Simulation summary

According to DFT-PBE, monoclinic SnZnO3 [P2/c] (-2% biaxial strain parallel to (001)) has a longest Zn bond length in the first coordination shell of 2.392 angstrom and an out-of-plane strain normal to (001) of 1.457 %. According to DFT-PBEsol, Ca3TiO5 [I4/mcm] has a theoretical E_gap of 2.93 eV. Experimentally, AuTa3 (Pm-3n) has a band gap of 0 eV (A15, a metal, no gap). At the DFT-PBE level, A15 AuTa3 shows a theoretical E_gap of 0.00 eV. At the MACE-MPA-0 (machine-learned potential) level, Ta4Al3C6 [P63/mmc] shows a bulk elastic modulus of 270 GPa. According to PET-OMat-S+D3(BJ) (machine-learned potential), cubic V2Cd2O7 [Fd-3m] has a bulk elastic modulus of 173 GPa. According to DFT-PBE, trigonal Pb3Si [P3m1] (remark: doubtful: it includes the strain energy of another functional's geometry) has an E_form of 0.43 eV atom⁻¹. In experiments on CuCl (P63mc), the volume is 21.25 Å³/atom (diffraction). At the PET-MAD-S 1.6 (machine-learned potential) level, tetragonal CuCl [I41/amd] shows a volume of 20.8 Å^3/atom. According to PBE+U, KZnVF7 [Cmcm] has a maximum atom-resolved spin moment of 1.010 Bohr magnetons. In the lab, unstrained HfC (Fm-3m) shows a density of 12.7 g/cm³ (ceramic, 298 K). At the DFT-PBE level, rock-salt HfC [Fm-3m] (+3% biaxial strain parallel to (110)) shows a crystal density of 11.98 g/cm³, a mean distance to the closest neighbouring atom of 2.347 angstrom, a smallest first-neighbour distance of hafnium of 2.347 angstrom, a longest Hf bond length in the first coordination shell of 2.398 angstrom and an out-of-plane strain normal to (110) of -1.435 %. According to DFT-PBEsol, WMoSi4 [P4/mmm] has a volume of 13.3 Å^3/atom. At the DFT-PBEsol level, cubic GaCd3N [Pm-3m] shows a minimum optical phonon frequency ω_min at the Γ point (imaginary modes negative) of -35.38 cm⁻¹. At the MACE-MPA-0 (machine-learned potential) level, MnP-type ZrTe shows an E_form of -0.90 eV atom⁻¹. At the DFT-PBE level, rock-salt BiY [Fm-3m] shows a bulk elastic modulus of 54 GPa. At the HSE06@PBE level, a freestanding sheet of MoTe2 shows an E_vac − E_VBM of 4.92 eV. When TaYO4 (phase not stated) at ambient pressure is measured, the density is 7.5 g/cm³ (Nb-activated phosphor). According to DFT-PBEsol, tetragonal TaYO4 [P-4m2] (under 5 GPa) has a unit cell dimension a of 3.525 angstrom, a cell length c of 5.272 angstrom, a crystal density of 8.463 g/cm³, a mean distance to the closest neighbouring atom of 2.088 angstrom, a smallest first-neighbour distance of oxygen of 2.014 angstrom and a longest O bond length in the first coordination shell of 2.526 angstrom. According to DFT-PBE, cubic Hf4C3N [Pm-3m] has a volume of 12.3 Å^3/atom. At the BLYP level, Ru4GeSi3 [R3] (remark: doubtful: the gap is so narrow that the bands may be crossed or inverted) shows a theoretical E_gap of 0.08 eV. At the DFT-PBEsol level, tetragonal Zn2GaNi [P4/mmm] (+1.5% biaxial strain parallel to (001)) shows a density of states N(E) averaged over approximately E_F ± 0.2 eV of 0.378 states/eV per atom. At the PET-MAD-S 1.6+D3(BJ) (machine-learned potential) level, trigonal GeSnS3Se [P3m1] (-1.5% biaxial strain parallel to (0001)) shows a volume of 21.6 Å^3/atom. According to DFT-PBEsol, cubic Co2Si [Fm-3m] has a density of states N(E) averaged over approximately E_F ± 0.2 eV of 1.423 states/eV per atom, a Fermi velocity averaged over the Fermi surface of 2.963 10⁵ m/s, a spin polarisation near the Fermi level of -40.92 % and a maximum atom-resolved spin moment of 0.286 Bohr magnetons. At the DFT-PBEsol level, Li3Br2I [I4/mmm] shows a crystal density of 3.872 g/cm³, a mean distance to the closest neighbouring atom of 2.673 angstrom, a unit cell dimension a of 3.975 angstrom, a cell length c of 16.69 angstrom and an average nearest-neighbor distance at the 6-coordinate Li site of 2.802 angstrom. According to PET-MAD-S 1.6 (machine-learned potential), monoclinic Mo2HfN3 [C2/m] (+2.4% biaxial strain parallel to (010)) has a volume of 11.0 Å^3/atom. At the DFT-PBE level, hexagonal Ga3Mn6MgAs3 [P-6m2] (+1.6% biaxial strain parallel to (0001)) shows a volume of 14.9 Å^3/atom. According to DFT-PBE, monoclinic NbZrSe2Te2 [P2/m] (remark: doubtful: it includes the strain energy of another functional's geometry) has an E_form of -0.81 eV atom⁻¹. At the PBE+D4+U level, tetragonal BiInO2 [P4mm] shows a volume of 18.0 Å^3/atom. At the DFT (LDA) level, orthorhombic VTaS5 [Pmm2] ([100], [010] shear strain component = +2.25%) shows a density of states N(E) averaged over approximately E_F ± 0.2 eV of 0.310 states/eV per atom, an E_strain of 0.656 meV per atom and a shear stress component of 0.406 GPa. At the DFT-PBE level, BeZnO2 [P3m1] (+0.75% biaxial strain in the (0001) plane) shows a minimum optical phonon frequency ω_min at the Γ point (imaginary modes negative) of 179.4 cm⁻¹, a one-third of the trace of the high-frequency dielectric tensor of 3.837, an orientationally averaged refractive index in the long-wavelength limit of 1.959 and a Δn (n_e − n_o) of 0.046. At the DFT (r2SCAN) level, L10 GaTi shows a bulk elastic modulus of 128 GPa. According to RPBE, AgInSe2 [P3m1] has a total DOS at the Fermi energy of 0.245 states/eV per atom. At the rVV10 level, BiNiSe3 [C2/m] (at 4.5 GPa) shows a volume of 22.6 Å^3/atom. At the PET-MAD-S 1.6 (machine-learned potential) level, ScCu4Al8 [I4/mmm] shows a C44 of 51.45 GPa, a VRH Poisson's ratio of 0.271, a longitudinal acoustic velocity (polycrystalline average) of 6.245 km/s, an aggregate shear-wave velocity V_S of 3.500 km/s and a Debye temperature from elastic constants of 475.4 K. At the DFT-PBEsol level, orthorhombic TiCdH3F3 [Pmmm] shows a density of states N(E) averaged over approximately E_F ± 0.2 eV of 0.125 states/eV per atom, a spin polarisation near the Fermi level of 61.25 % and a maximum atom-resolved spin moment of 0.325 Bohr magnetons.